First-principles data

Q: What does DFT (PBEsol) give for tetragonal FeSn2 (iron distannide) (I4/mcm) (NM calculation)?
A: The volume per atom is 17.8 Å³/atom.
Measurements on FeSn2 (I4/mcm) find a volume of 18.97 Å³/atom (diffraction).